A random substitutional alloy of LaTi$_{0.625}$Ga$_{0.375}$O$_{3}$ (Pnma, #62) was studied in r²SCAN+U, where its V/N equals 12.3 Å3/atom.
Within r²SCAN+rVV10, indium monotelluride (Fm$\bar{3}$m, #225) is found to have a V/N of 29.6 Å3/atom. Measurements on InTe (Fm-3m) find a volume of 29.22 Å³/atom (diffraction).
A random substitutional alloy of MgSeS (S content 88.9%) (F$\bar{4}$3m, #216) was studied in r²SCAN+rVV10, where its V/N equals 22.9 Å3/atom.
LaMgGeBr (R$\bar{3}$m, #166) was studied in r²SCAN+rVV10, where its V/N equals 28.7 Å3/atom.
Within DFT (r2SCAN), a random substitutional alloy of Y$_{0.25}$Bi$_{0.75}$VO$_{4}$ (I4$_{1}$/amd, #141) is found to have a V/N of 14.1 Å3/atom.
A random substitutional alloy of LaV$_{0.5}$Y$_{0.5}$O$_{3}$ (Pnma, #62) was studied in r²SCAN+U, where its V/N equals 13.7 Å3/atom.
Sr$_{3}$NiScO$_{6}$ (C2/c, #15) was studied in r²SCAN+U, where its V/N equals 13.3 Å3/atom.
Ga$_{2}$NpF$_{6}$ (P$\bar{3}$m1, #164) was studied in r²SCAN+rVV10, where its V/N equals 19.8 Å3/atom.